Computed values

In6Te2Se3S in Cm, no. 8
functional: PBE+D3(BJ)
calculated band gap: 0.32 eV

InAlP2 (010) in Cm, no. 8, 4.0 Å thick
functional: HSE06@PBE
calculated band gap: 2.86 eV
experimental value: Al0.5In0.5P (alloy, F-43m): smallest direct gap = 2.61 eV (film, 6e+17 carriers per cm³, p-type cladding layer in laser structure, photoreflectance)

vanadium dioxide(B), (001) slab, 12.3 Å thick
functional: DFT (r2SCAN)
calculated band gap: 0.00 eV
experimental value: VO2 (C2/m): band gap = 0.6 eV (give or take 0.1, in a phase that strain holds, at an unstated temperature, by infrared spectroscopy and ellipsometry, on a twinned crystal)

Ca2PbO4 (calcium plumbate) in Pbam, no. 55, (010) slab, 9.7 Å thick
functional: DFT (r2SCAN)
calculated band gap: 2.06 eV
experimental value: bulk Ca2PbO4 (orthorhombic, Pbam): band gap = 2.94 eV (powder)

rock-salt LaAs in Fm-3m
functional: WC
calculated band gap: 0.00 eV

1T-platinum ditelluride (11-20), 8.1 Å thick
functional: DFT (PBEsol)
calculated band gap: 0.00 eV
experimental value: PtTe2 (1T monolayer, P-3m1): band gap = 0.51 eV (monolayer, film, scanning tunneling spectroscopy)

rhombohedral lanthanum oxyfluoride (0001) in R-3m, no. 166, 6.7 Å thick
functional: DFT (PBEsol)
calculated band gap: 4.21 eV

W2S3Se in C2/m, no. 12, free-standing 2D crystal, 2 monolayers
functional: PBE0@PBE
calculated band gap: 2.54 eV

Pt (platinum), (001) slab, 11.9 Å thick
functional: DFT (PBE)
calculated band gap: 0.00 eV
experimental value: bulk Pt (Fm-3m): band gap = 0 eV (a metal, no gap)

YCo4B in P6/mmm, no. 191
functional: DFT (PBEsol)
calculated band gap: 0.00 eV

HfZrTi2O8 in I-4, no. 82
functional: GW (G₀W₀@PBE)
calculated band gap: 4.88 eV

Bi2Te2Se in R-3m
functional: hybrid DFT (HSE06)
calculated band gap: 0.38 eV
experimental value: band gap = 0.3 eV (kawazulite, rhombohedral tetradymite-type, single crystal, 295 K, infrared reflectance with Kramers-Kronig analysis)

HgGeBr3Cl3, free-standing 2D crystal
functional: HSE06@PBE
calculated band gap: 3.00 eV

1T-hafnium diselenide
functional: r2SCAN+rVV10
calculated band gap: 0.55 eV
experimental value: band gap = 1.1 eV

Ge2BiSbTe5 (010) in Cm, no. 8, 12.1 Å thick
functional: HSE06@PBE
calculated band gap: 1.02 eV

Al2GaSe2S, free-standing 2D crystal
functional: PBE0@PBE
calculated band gap: 3.52 eV

HfZrN2 (010) in C2/m, no. 12, 4.8 Å thick
functional: DFT (r2SCAN)
calculated band gap: 0.00 eV

PdNiSi2 in P21, (100) surface, 9.1 Å film
functional: WC
calculated band gap: 0.00 eV

Ga3AlPAs3 (010) in Cm, no. 8, 4.0 Å thick
functional: DFT (PBEsol)
calculated band gap: 1.65 eV

Cu2ZnTiSe4 in C2
functional: DFT (PBE)
calculated band gap: 0.56 eV

Mo3SeS5 in Cm
functional: HSE06@PBE
calculated band gap: 1.20 eV

AuCuHgI4 in P222, no. 16
functional: hybrid DFT (HSE06)
calculated band gap: 1.36 eV

HfTi2 (100) in C2/m, no. 12, 9.7 Å thick
functional: DFT (PBEsol)
calculated band gap: 0.00 eV

Sn2SiGe3 in Cm, (010) surface, 4.2 Å film, hydrogen-capped
functional: DFT (PBEsol)
calculated band gap: 1.75 eV